Simulation summary

Calculations on tetragonal Ca₂NiN₂ in #139 with r2SCAN meta-GGA yield a maximum atom-resolved spin moment of 1.073 μ_B. With MS0, we obtain for cubic CsRbCdNiF₆ in #216 (spins alternating (111) planes) a maximum atom-resolved spin moment of 1.779 μ_B. Calculations on cubic HfFeCu₄ in #216 with HISS yield a maximum atom-resolved spin moment of 2.968 μ_B. Calculations on full-Heusler Cu₂MnSn (spins parallel) with HSE06 hybrid DFT yield a maximum atom-resolved spin moment of 4.173 μ_B. Experimentally, Cu2MnSn (Heusler, Fm-3m) has an ordered moment of 4.1 μB (for Mn). Calculations on hexagonal NaPuCO₅ in #194 with HSE06 hybrid DFT yield a maximum atom-resolved spin moment of 3.253 μ_B. With r2SCAN meta-GGA, we obtain for a two-dimensional crystal of copper(II) chloride (-2.4% uniaxial strain in its plane, at right angles to a shortest lattice vector) (remark: doubtful) a maximum atom-resolved spin moment of 0.553 μ_B. With LAK, we obtain for orthorhombic K₂MnS₂ in #72 a maximum atom-resolved spin moment of 4.366 μ_B. Experiment gives it an ordered moment of 2.279 μB (orthorhombic K2MnS2 type, single crystal, for Mn, 4 K, single-crystal neutron diffraction). With DFT (PBEsol), we obtain for trigonal Na₂LiTiCl₆ in #164 a maximum atom-resolved spin moment of 0.820 μ_B. Calculations on monoclinic Cr₂CdC in #8 (spins parallel) with DFT (PBEsol) (remark: doubtful) yield a maximum atom-resolved spin moment of 0.108 μ_B. Calculations on monoclinic NiBiF₅ in #15 (spins up-up-down-down) with HSE06 hybrid DFT yield a maximum atom-resolved spin moment of 1.793 μ_B and an energy relative to the FM-initialized state of -5.853 meV per Ni atom. Calculations on AgNiI4 in C2 (+1.5% shear strain between [010] and [100]) with HSE06 hybrid DFT yield a maximum atom-resolved spin moment of 1.522 μ_B. Calculations on rhombohedral BiVCl₆ in #148 with BEEF-vdW yield a maximum atom-resolved spin moment of 1.859 μ_B. With r2SCAN meta-GGA, we obtain for tetragonal Ba₃NiN₂O in #123 a maximum atom-resolved spin moment of 1.026 μ_B. Calculations on cubic CdCoAl₄O₈ in #216 (on the lattice of CoCuAl4O8) with r2SCAN meta-GGA yield a maximum atom-resolved spin moment of 2.522 μ_B. With DFT (PBEsol), we obtain for tetragonal Ru₆CoNi₃ in #99 (-2.4% biaxial strain in the (001) plane) (remark: doubtful) a maximum atom-resolved spin moment of 0.704 μ_B. Calculations on tetragonal BaMnSb₂ in #129 (on the lattice of SrMnSb2) with LAK yield a maximum atom-resolved spin moment of 4.103 μ_B. Measurements on BaMnSb2 (I4/mmm) find an ordered moment of 3.95 μB (for Mn, at 4 K, by neutron diffraction, on a single crystal). With N12-SX, we obtain for tetragonal Fr₂CuCl₅ in #123 a maximum atom-resolved spin moment of 0.480 μ_B. With rev-vdW-DF2, we obtain for trigonal AgNiRhCl₆ in #162 a maximum atom-resolved spin moment of 1.405 μ_B. With r2SCAN meta-GGA, we obtain for tetragonal UPtGa₅ in #123 (remark: doubtful) a maximum atom-resolved spin moment of 1.215 μ_B. Experimentally, it has an ordered moment of 0.25 μB (tetragonal, for U). With HSE06 hybrid DFT, we obtain for monoclinic Sc₃VN₄ in #13 a maximum atom-resolved spin moment of 1.675 μ_B. Calculations on monoclinic Na₂CuF₄ in #14 (+1.2% biaxial strain in the (010) plane) with vdW-DF yield a maximum atom-resolved spin moment of 0.664 μ_B, a strain energy E_s of 0.954 meV/atom and a mean in-plane stress (negative in compression) of 0.887 GPa. With B1WC, we obtain for orthorhombic Rb₂MnBr₄ in #69 (+2% uniaxial strain along [001]) a maximum atom-resolved spin moment of 4.481 μ_B. With r2SCAN meta-GGA, we obtain for monoclinic CaCoF₅ in #12 (-3% biaxial strain in the (001) plane, other dimensions held) a maximum atom-resolved spin moment of 3.216 μ_B and a strain energy E_s of 22.77 meV/atom. Calculations on orthorhombic nickel selenite in #62 (-4.5% biaxial strain in the (001) plane) with PBEsol+U (remark: not the ground state) yield a maximum atom-resolved spin moment of 1.747 μ_B. When unstrained NiSeO3 (Pnma) is measured, the ordered moment is 2.11 μB (for Ni, 2.3 K, neutron powder diffraction).